Computed values

## SnGeBi₄Te₈, two-dimensional structure
HSE06@PBE results
calculated lowest direct band-gap energy E_dir: 1.278 eV

## Ca₂HfZrO₆ (Fm3̄m), P = 3 GPa
DFT-PBEsol results
calculated lowest direct band-gap energy E_dir: 3.466 eV

## NaLiTa₂O₆ (Cmmm)
GW (G0W0@PBE) results
calculated lowest direct band-gap energy E_dir: 3.990 eV

## Ag2Ta4O11 (R-3c)
DFT-HSE06 results
calculated lowest direct band-gap energy E_dir: 4.183 eV
measured: band gap 3.9 eV (powder)

## Si
SCC-DFTB (tight binding) results
calculated lowest direct band-gap energy E_dir: 1.267 eV
measured: smallest direct gap 3.4 eV (298 K, at Γ)

## MoSeTe (R3m), (0001) biaxial strain, ε∥ = +2.4%, ε⊥ = 0
DFT (LDA) results
calculated lowest direct band-gap energy E_dir: 1.172 eV

## SrTiO2Se (Pmm2)
DFT-HSE06 results
calculated lowest direct band-gap energy E_dir: 2.268 eV

## Ba₄OBr₆ (P6₃mc), -2.25% [0001] uniaxial strain, lateral dimensions fixed
DFT-PBEsol results
calculated lowest direct band-gap energy E_dir: 4.443 eV

## PbSnF₂Br₂ (P4mm)
HSE06@PBE results
calculated lowest direct band-gap energy E_dir: 3.151 eV

## ZnSe, (111) biaxial strain, ε∥ = +3%, ε⊥ = 0
GW (G0W0@PBE) results
calculated lowest direct band-gap energy E_dir: 1.704 eV
measured: unstrained ZnSe (zincblende, F-43m): band gap 2.67 eV

## TiGeO₄ (Cmmm), cell parameters taken from SnGeO₄
DFT-HSE06 results
calculated lowest direct band-gap energy E_dir: 2.147 eV

## NbOBrI, two-dimensional structure, biaxial in-plane strain ε = -1.5%
DFT-PBE results
remark: doubtful
calculated lowest direct band-gap energy E_dir: 0.846 eV

## Pb₃HfTi₂O₉ (Cmmm)
DFT-PBE results
calculated lowest direct band-gap energy E_dir: 2.161 eV

## ZnGeN2 (R3m)
DFT-HSE06 results
calculated lowest direct band-gap energy E_dir: 0.329 eV
measured: ZnGeN2 (orthorhombic, Pna21): band gap 3.3 eV

## cubic BaF₂ (Fm3̄m)
DFT-PBE results
calculated lowest direct band-gap energy E_dir: 6.950 eV
measured: smallest direct gap 11.0 eV (fluorite, single crystal, Γ15-Γ1 interband transition, above exciton peak, reflection spectra)

## Na₃ScF₆ (Fm3̄m)
DFT-HSE06 results
calculated lowest direct band-gap energy E_dir: 7.833 eV